DFT-PBEsol run on SnZrHfGeO8 (Pm, #6) finished: volume = 11.7 Å3/atom
DFT (LDA) run on 3C-GeC finished: volume = 11.4 Å3/atom
BLYP run on In3AlP2AsSb (Pmm2, #25) finished: volume = 29.7 Å3/atom
DFT-PBEsol run on Ti4Ge2Ni5Si (C2) finished: volume = 13.1 Å3/atom
PET-OMat-S (machine-learned potential) run on GaInScN3 (P3m1, #156) finished: volume = 11.5 Å3/atom
DFT-PBEsol run on CaSr3Se4 (Pm-3m, #221) finished: volume = 28.8 Å3/atom
PET-OMAD-S+D3(BJ) (machine-learned potential) run on Al2GaN3 (R3, #146) finished: volume = 10.6 Å3/atom
DFT-PBEsol run on InSc5N6 (C2/m, #12) finished: volume = 11.4 Å3/atom
PET-OMat-S+D3(BJ) (machine-learned potential) run on 6H-PbI2 (P3m1) finished: volume = 41.9 Å3/atom [measured: volume = 41.84 Å³/atom (diffraction)]
DFT-PBEsol run on SnLi2Pb (Fm-3m, #225) finished: volume = 20.9 Å3/atom
DFT-PBE run on CrWNb2N2 (P4mm, #99) finished: volume = 11.9 Å3/atom
DFT-PBEsol run on Mg (Cmcm, #63) finished: volume = 22.5 Å3/atom [measured: Mg (P63/mmc): volume = 23.24 Å³/atom (diffraction)]
DFT-PBEsol run on Ga2In2As3Sb (Amm2, #38) finished: volume = 26.9 Å3/atom
r2SCAN+rVV10 run on Al3ScY2N6 (C2/m, #12) finished: volume = 10.9 Å3/atom
DFT-PBEsol run on VTi2CN2 (P3m1, #156) finished: volume = 9.1 Å3/atom
DFT-PBE run on ScAlN2 (P4/mmm) finished: volume = 10.2 Å3/atom